Simulation summary

Within LAK, the (110) face of rocksalt CaTe (d_slab = 8.9 Å) is found to have an electron affinity of 2.57 eV. Experimentally, CaTe (Fm-3m) has an electron affinity of 3.53 eV (temperature dependence of conductivity and thermionic emission).